Computed values

Task: estimate the HSE03 result for Sc2MnGeTe5 (#156).
Answer: highest spin magnetic moment among all atomic sites 4.444 μ_B

Q: What does PBE+U give for TiBiFe2O6 (#146) (uniaxial ε_[0001] = -2.4%, ε⊥ = 0)?
A: The highest spin magnetic moment among all atomic sites is 4.038 μ_B.

Q: What does LDA give for CoZrH3 (#63) (remark: doubtful)?
A: The highest spin magnetic moment among all atomic sites is 0.063 μ_B.

Q: What does r2SCAN give for Ba3CrO5 (#140)?
A: The highest spin magnetic moment among all atomic sites is 1.810 μ_B.

Task: estimate the LDA (VWN) result for CeAu4Si2 (#65).
Answer: highest spin magnetic moment among all atomic sites 0.685 μ_B

Q: What does RPBE give for Ba2LaRuO6 (#12) (pressurized to 5 GPa)?
A: The highest spin magnetic moment among all atomic sites is 1.929 μ_B.
In experiments on Ba2LaRuO6 (C2/m) at ambient pressure, the ordered moment is 1.96 μB (for Ru, give or take 0.1, by neutron diffraction).

Q: What does r2SCAN give for KMnFeF6 (#15)?
A: The highest spin magnetic moment among all atomic sites is 4.570 μ_B.

Q: What does r2SCAN give for CdCl2-type NiCl2 (#166) (-1.5% isotropic strain within the (0001) plane)?
A: The highest spin magnetic moment among all atomic sites is 1.554 μ_B.
Experimentally, unstrained NiCl2 (CdCl2 type, R-3m) has an ordered moment of 2.11 μB (for Ni).

Q: What does PBE give for MnSn3Te4 (#221)?
A: The highest spin magnetic moment among all atomic sites is 4.435 μ_B.

Q: What does r2SCAN give for Cs2Li3FeO4 (#72)?
A: The highest spin magnetic moment among all atomic sites is 3.900 μ_B.

Q: What does PBEsol give for Pt3Ni4 (#12) (opposite spins on successive (010) layers)?
A: The highest spin magnetic moment among all atomic sites is 0.000 μ_B.

Task: estimate the PBE+U result for Cd2Ni2OF6 (#227).
Answer: highest spin magnetic moment among all atomic sites 1.830 μ_B

Task: estimate the r2SCAN result for Rb2KMnF6 (#139).
Answer: highest spin magnetic moment among all atomic sites 3.730 μ_B

Task: estimate the HSE06 result for FeSe (#194) (lattice parameters set to MnSe values).
Answer: highest spin magnetic moment among all atomic sites 3.515 μ_B

Q: What does PBEsol give for alpha-Cr2O3 (ε_biax = -3% in the (0001) plane, all other strains zero)?
A: The highest spin magnetic moment among all atomic sites is 2.290 μ_B, the strain energy per atom is 25.56 meV/atom and the average in-plane stress (tensile positive) is -14.68 GPa.
In the lab, unstrained Cr2O3 (R-3c) shows an ordered moment of 2.48 μB (for Cr, by spherical neutron polarimetry).

Q: What does PBE+U give for Ba3SrMn4F16 (#8)?
A: The highest spin magnetic moment among all atomic sites is 4.670 μ_B.

Task: estimate the PBE0 result for BaSrMn2O6 (#187) (remark: not the ground state).
Answer: highest spin magnetic moment among all atomic sites 2.928 μ_B

Q: What does RPBE give for Mn2SSe (#21)?
A: The highest spin magnetic moment among all atomic sites is 4.209 μ_B.

Q: What does r2SCAN give for Na2Li3MnO4 (#41)?
A: The highest spin magnetic moment among all atomic sites is 3.580 μ_B.

Task: estimate the PBE result for TaMoCo6 (#123) (+4.5% isotropic strain within the (001) plane) (remark: doubtful).
Answer: highest spin magnetic moment among all atomic sites 0.815 μ_B

Task: estimate the r2SCAN result for Suzuki-type Na6MnCl8.
Answer: highest spin magnetic moment among all atomic sites 4.532 μ_B

Q: What does PBEsol give for RbVBr3 (#194) (remark: doubtful: the run may have ended in a false, metastable or unconverged electronic or spin state)?
A: The highest spin magnetic moment among all atomic sites is 2.176 μ_B.
Measurements on RbVBr3 (P63/mmc) find an ordered moment of 1.53 μB (for V, neutron diffraction).

Task: estimate the PBE+U result for FeAlO3 (#148).
Answer: highest spin magnetic moment among all atomic sites 4.290 μ_B

Task: estimate the PBE result for Nd2Hf2O7 pyrochlore.
Answer: highest spin magnetic moment among all atomic sites 2.892 μ_B
Measurements on it find an ordered moment of 0.62 μB (pyrochlore, powder, for Nd, 0.1 K, neutron diffraction).